Simulation summary

ThRhSb(110) surface (space group F-43m), 7.0 Å film
functional: TASK
calculated smallest direct gap: 0.170 eV

InSnBr$_3$(11-20) surface (space group R3c), 11.9 Å film
functional: HISS
remark: doubtful: the cells may differ in a second way, such as a distortion that only some of them made, so their differences needn't come from the stated change
calculated smallest direct gap: 3.184 eV

CsSnBi(10-10) surface (space group P6$_3$mc), 4.0 Å film
functional: HSE03
calculated smallest direct gap: 0.621 eV

K$_2$Li$_2$HfSe$_4$(010) surface (space group C2/m), 8.0 Å film
functional: r2SCAN meta-GGA
calculated smallest direct gap: 2.168 eV

ordered In$_{0.4}$Ga$_{0.4}$Al$_{0.2}$Sb(100) surface (space group I-4m2), 4.4 Å film
functional: HSE06 hybrid DFT
calculated smallest direct gap: 1.445 eV

YAl3O6 (space group C2/c), (100) surface, 9.6 Å film
functional: r2SCAN+D3(BJ)-ATM
calculated smallest direct gap: 3.244 eV

Bi2Sb2Se3Te3 (space group P2/m), sheet, 2 layers
functional: r2SCAN+D3(BJ)
calculated smallest direct gap: 0.491 eV

MgPbS2 (space group C2/m)
functional: WC
calculated smallest direct gap: 1.875 eV

NaPdO6I (space group P312), (11-20) surface, 5.1 Å film
functional: WC
remark: doubtful: the gap is so narrow that the bands may be crossed or inverted
calculated smallest direct gap: 0.110 eV

CsCaSbBr$_6$(11-20) surface (space group P312), 14.7 Å film
functional: r2SCAN meta-GGA
calculated smallest direct gap: 3.271 eV

copper indium disulfide(11-20) surface (space group R3m), 9.7 Å film
functional: r2SCAN meta-GGA
calculated smallest direct gap: 0.230 eV
expt.: bulk CuInS2 (chalcopyrite, I-42d): band gap 1.55 eV (single crystal, optical absorption)

SiSbSe$_3$ (space group R-3), 2D slab, 1 layer
functional: PBEsol+D3
calculated smallest direct gap: 1.486 eV

Mg$_2$Pb$_3$S$_4$Se(11-20) surface (space group R-3m), 6.0 Å film
functional: HSE06 hybrid DFT
calculated smallest direct gap: 0.776 eV

In$_2$GaAs$_3$ (space group C222$_1$)
functional: HSE06 hybrid DFT
calculated smallest direct gap: 0.658 eV

Ba$_2$AgSbO$_6$(100) surface (space group I4/m), 11.2 Å film
functional: HSE06 hybrid DFT
calculated smallest direct gap: 1.597 eV

potassium tetrafluoropalladate(II) (space group C2/m), (110) facet, 5.0 Å film
functional: MS1
calculated smallest direct gap: 2.620 eV

ordered K$_{0.5}$Li$_{0.5}$CuCl$_2$(100) surface (space group I222), 12.7 Å film
functional: HISS
calculated smallest direct gap: 4.745 eV

Pb4SnSe5 (space group Immm)
functional: HSE06 hybrid DFT
calculated smallest direct gap: 0.478 eV

ordered Cd$_{0.8}$Hg$_{0.2}$Te(010) surface (space group Cm), 4.6 Å film
functional: r2SCAN meta-GGA
calculated smallest direct gap: 2.151 eV
expt.: bulk Cd0.8Hg0.2Te (alloy, F-43m): band gap 1.05 eV (300 K, optical transmission)

monoclinic sodium hexafluoroscandate(001) surface, 8.1 Å film
functional: HSE06 hybrid DFT
calculated smallest direct gap: 8.247 eV

LiTaIrAl (space group F-43m)
functional: HISS
calculated smallest direct gap: 2.327 eV
hole mass (harmonic mean over directions): 0.330 m_e

AgGaO2 (space group Pna21), (010) surface, 10.6 Å film
functional: r2SCAN+rVV10+SOC
calculated smallest direct gap: 0.851 eV
expt.: bulk AgGaO2 (β, Pna21): band gap 2.1 eV

KCl2 (space group C2/m), (010) surface, 8.6 Å film
functional: HSE12
calculated smallest direct gap: 3.986 eV

Si$_2$CGe(100) surface (space group Fmm2), 12.2 Å film
functional: HSE06 hybrid DFT
calculated smallest direct gap: 1.497 eV

RbBS3 (space group P21/c), (001) surface, 11.2 Å film
functional: r2SCAN+D3(BJ)
calculated smallest direct gap: 2.547 eV

In4AlP2As3 (space group Cm), (010) surface, 8.4 Å film
functional: DFT-LDA
calculated smallest direct gap: 1.129 eV

K2HgGeSe4 (space group I-42m), (100) surface, 15.9 Å film
functional: DFT (PBEsol)
calculated smallest direct gap: 1.566 eV

MgZn$_2$S$_3$ (space group Cmc2$_1$)
functional: HISS
calculated smallest direct gap: 4.324 eV

Rb$_2$AgNbS$_4$(010) surface (space group Fddd), 6.8 Å film
functional: rev-vdW-DF2
calculated smallest direct gap: 2.231 eV

SnPo (space group F-43m), (110) surface, 10.2 Å film
functional: r2SCAN meta-GGA
calculated smallest direct gap: 0.991 eV

Y2ScGaN4 (space group C2/m)
functional: HSE06 hybrid DFT
calculated smallest direct gap: 2.414 eV

Pb4SnSe4Te (space group Cm), (010) surface, 6.5 Å film
functional: HSE12s
calculated smallest direct gap: 1.000 eV
expt.: bulk Pb4SnSe4Te (alloy, Fm-3m): band gap 0.14 eV (300 K, handbook value)